First-principles data

Crystal  Symmetry  Theory  Remark  Result  expt.
HoPtF7  #14  r2SCAN  4f levels left out  hull distance 0.0 meV per atom; mass per unit volume 6.62 g/cm^3; ΔH_f (incl. SOC) -2.878 eV/atom  -
Na2TlAgF6  #146  r2SCAN  -  effective mass of electrons 0.63 m_e  -
LaSc2Mg  #71  r2SCAN  -  E_form 0.0 eV/atom  -
ReO3-type AlF3  -  r2SCAN  -  pressure coefficient of the band gap dE_g/dP 53.7 meV/GPa; computed band-gap deformation potential dE_g/d ln V -7.33 eV; computed slope of the minimum direct gap vs. ln(V/V_0) -8.25 eV; incompressibility K 136 GPa  AlF3 (R-3c): bulk modulus = 53.06 GPa (powder, 295 K, diamond-anvil X-ray diffraction)
CuZn8  #139  r2SCAN  -  ratio of absorption cross-section to particle volume for a small sphere suspended in water at wavelengths of 400 to 700 nm 8.0 μm²/μm³; ratio of absorption cross-section to particle volume for a small sphere suspended in water at wavelengths of 700 to 1350 nm 0.88 μm²/μm³  -
CaMgZnF6  #163  r2SCAN  -  VB1–VB2 splitting 0.00 eV  -
K3AgMn2Br9  #164  r2SCAN+U+rVV10  -  on-site magnetic moment m_Ag -0.15 μB; on-site magnetic moment m_Mn 4.38 μB  -
Ti4IrS8  #12  r2SCAN  -  elastic constant C44 61.7 GPa; elastic constant C55 51.0 GPa; elastic constant C66 57.5 GPa; elastic constant C15 2.0 GPa; elastic constant C25 -8.5 GPa; elastic constant C35 7.5 GPa  -
Sc6NpO12  #148  r2SCAN+U  -  E_form -3.7 eV/atom  -
NbSeO5  #1  r2SCAN + SOC  -  valence-band spin splitting 3 meV; conduction band spin-splitting energy 14 meV; spin-splitting parameter α of the conduction band 0.11 eV Å  -
FeCoRh6  #123  r2SCAN  -  shear modulus 119 GPa; elastic modulus 309 GPa; Poisson's ratio 0.29; mass per unit volume 11.3 g/cm^3; incompressibility K 248 GPa; universal elastic anisotropy index 0.91  -
BaCrSbO6  #149  r2SCAN+U  -  number of electrons in occupied 5p states per Sb atom 1.0; DOS-weighted average of E − E_VBM over occupied Sb 5p states -4.59 eV; number of electrons in occupied 2p states per O atom 5.0; DOS-weighted average of E − E_VBM over occupied O 2p states -2.50 eV  -